crystal; symmetry; system; functional; remark; calculated min. direct gap [eV]; experiment
Tb4GaSbS9; Aea2; -; rev-vdW-DF2; 4f levels left out; 2.19; band gap = 2.44 eV (orthorhombic)
Nd2Te3; Pnma; on the r2SCAN+rVV10 structure; r²SCAN0; 4f levels left out; 1.16; Nd2Te3 (Th3P4 type, I-43d): band gap = 0.6 eV
perovskite lanthanum rhodium oxide; -; -; HSE06+D3; -; 2.20; band gap = 1.6 eV (perovskite, approximate value)
TlSe-type thallium monosulfide; -; at the r2SCAN+rVV10 geometry; G0W0@r²SCAN, plus r²SCAN's shift by spin-orbit coupling; -; 1.57; TlS (α-NaFeO2 type, R-3m): optical gap = 1.0 eV (normal conditions, approximate, optical absorption)
alpha-NbO2; I41/a; -; MS2; -; 0.80; -
Tl2BiP2S7; C2/c; on the r2SCAN+rVV10 structure; an optimally tuned hybrid with spin-orbit coupling; -; 2.70; -
Sb2O5; C2/c; -; SCAN; -; 1.29; -
orthorhombic calcium tantalum oxynitride; Pmc2_1, #26; -; vdW-DF2; -; 1.97; CaTaO2N (perovskite, Pnma): optical gap = 2.4 eV (powder, from absorption onset wavelength, diffuse reflectance)
BaSrTi2O6; Fm-3m; on the r2SCAN structure; LC-ωPBE; -; 8.52; BaSrTi2O6 (alloy, Pm-3m): smallest direct gap = 3.96 eV (film, optical transmittance)
rock-salt RbH; Fm-3m; -; HSEsol; -; 3.73; optical gap = 4.91 eV (at an unstated temperature, by optical transmission)
monoclinic gallium bromide; P2_1/c, #14; -; HSEsol; -; 4.63; -
cubic Ca3 Cr2 O12 Si3; Ia-3d, #230; -; B3LYP; -; 5.43; -